DFT results

scheelite-type BaWO4 / r2SCAN / mean atomic volume: 16.8 A^3/atom
wurtzite BeO (P63mc) / RPBE / static dielectric constant: 7.6 [measured: static permittivity = 6.6]
huntite-type GdFe3(BO3)4 / B3LYP / shear modulus (isotropic average): 61.0 GPa / Young's modulus of a randomly oriented polycrystal: 164 GPa / effective isotropic Poisson ratio: 0.341 / elastic constant C11: 324 GPa / elastic constant C12: 176 GPa / elastic constant C13: 101 GPa
CdSb (Pbca, #61) / r2SCAN / shear modulus (isotropic average): 21.6 GPa / Young's modulus of a randomly oriented polycrystal: 56.2 GPa / effective isotropic Poisson ratio: 0.297 / elastic constant C11: 68.9 GPa / elastic constant C12: 34.6 GPa / elastic constant C13: 29.9 GPa
ErAu2 (I4/mmm, #139) / revPBE / length of lattice vector a: 3.746 Å / lattice parameter c: 9.070 Å [measured: a = 3.662, c = 8.92 Å (MoSi2 type)]
Ca4GdO(BO3)3 (Cm, #8) / r2SCAN / length of lattice vector a: 8.076 Å / unit-cell parameter b: 15.999 Å / lattice parameter c: 3.553 Å / unit cell parameter beta: 101.31 ° [measured: a = 8.105, b = 16.032, c = 3.56 Å (295 K, powder XRD, on the paper's own axes)]
monoclinic Li2ZrO3 / r2SCAN0 / formation energy per atom: -3.01 eV atom⁻¹ [measured: formation enthalpy = -1762 kJ/mol (298 K, Kubaschewski's thermochemical tables)]
Er3Al5O12 (Ia-3d, #230) / vdW-DF2 / longitudinal velocity of sound: 7.10 km/s / transverse speed of sound: 4.15 km/s / θD: 610 K [measured: Debye temperature = 630 K]